Calculated properties

According to HSE06, a (11-20)-oriented surface of rhombohedral CdGa4Sb4S in R3m (t_film = 4.3 Å) has a calculated smallest direct gap of 2.117 eV.

According to EV93, monoclinic LiAs (lithium monoarsenide) in P2_1/c has a calculated smallest direct gap of 0.807 eV.

At the HISS level, a (010)-oriented surface of monoclinic MgY2HfO6 in P2_1/c (t_film = 8.5 Å) shows a calculated smallest direct gap of 5.185 eV.

According to HISS, a (010)-oriented surface of monoclinic ordered Mg0.25Cd0.5Zn0.25O in C2/m (t_film = 6.3 Å) has a calculated smallest direct gap of 2.188 eV.

According to HSE06, Ga3Al2As2Sb3 in I-4m2 has a calculated smallest direct gap of 0.948 eV.

According to HSEsol, orthorhombic ZnTe (zinc telluride) in Pmmn has a calculated smallest direct gap of 2.057 eV. Measurements on ZnTe (F-43m) find a band gap of 2.39 eV (2 K).

According to HISS, the (010) surface of Cd4HgS4Se in Cm (8.3 Å film) has a calculated smallest direct gap of 2.672 eV.

At the vdW-DF3-opt2 level, trigonal Li3YAs2 in P-3m1 shows a calculated smallest direct gap of 1.166 eV.